Simulation summary

V₂CuO₆ (space group P1̄) / PBEsol / lattice constant a 3.587 Å / lattice constant b 4.967 Å / lattice constant c 6.729 Å / density 3.811 g/cm³ / mean distance to the nearest neighbour 1.731 Å / mean distance from V to its 5 nearest neighbours 1.813 Å; vs experimental value: a = 3.543 Å (diffraction, on the paper's own axes)
SnHfSe₂Te₂ (space group P3̄m1), ε_[0001] = -2.4%, uniaxial / r2SCAN+D3(BJ) / lattice constant a 3.902 Å / lattice constant c 12.66 Å / density 7.066 g/cm³ / mean distance to the nearest neighbour 2.799 Å / shortest distance from Hf to its first shell of neighbours 2.866 Å / longest distance from Hf to its first shell of neighbours 2.866 Å